Calculated properties

compound & symmetry & theory & result & measured \\
\hline
Ti2TaN & R-3m & DFT (r2SCAN) & D_calc 8.77 g cm⁻³; energy above the lowest-energy combination of other phases 47 meV per atom; atomization energy per atom 6.58 eV/atom; D(EF) 0.76 per eV per atom & - \\
calcium carbide & Immm & DFT (PBE) & minimum plasma frequency over all directions 2.26 eV; maximum plasma frequency over all directions 5.22 eV; √⟨v_F²⟩ 4.89 10⁵ m/s; electron mean free path–resistivity product λρ_0 18.2 10⁻¹⁶ Ω m²; best-axis ρλ product 11.3 10⁻¹⁶ Ω m²; ρλ along the worst axis 45.5 10⁻¹⁶ Ω m² & - \\
Hf2CaS4 & P2/m & r²SCAN+rVV10 & heat of formation -1.94 eV/atom & - \\
W4Mg3Se8Br6 & P312 & hybrid DFT (HSE06) & calculated bandgap energy 2.03 eV & - \\
lithium metagermanate & P61 & evGW0 from r²SCAN & minimum direct band gap (evGW0) 7.00 eV & Li2GeO3 (Cmc21): optical gap 6.0 eV \\
Al2Ga2Sr & I4/mmm & r²SCAN+rVV10, from the optical spectrum & free-carrier plasma frequency ωp 4.37 eV & - \\
KNa2Nb2O14P3 & Cc & DFT (r2SCAN) & net magnetic moment μ 0.00 Bohr magnetons per atom & - \\
BaCs2H4 & P42/ncm & r²SCAN+rVV10 & net magnetic moment μ 0.00 Bohr magnetons per atom & - \\
vacancy-ordered double perovskite cesium platinum iodide & - & DFT (r2SCAN) & heat of formation -0.97 eV/atom & - \\
AlRe2B & Cmcm & DFT (r2SCAN) & net magnetic moment μ 0.00 Bohr magnetons per atom & - \\
Mo2CH & P4/mmm & DFT (PBEsol) & D_calc 8.99 g cm⁻³; D(EF) 0.50 per eV per atom & - \\
CsY3Zn4Te2 & R-3m & DFT (r2SCAN) & heat of formation -0.90 eV/atom & - \\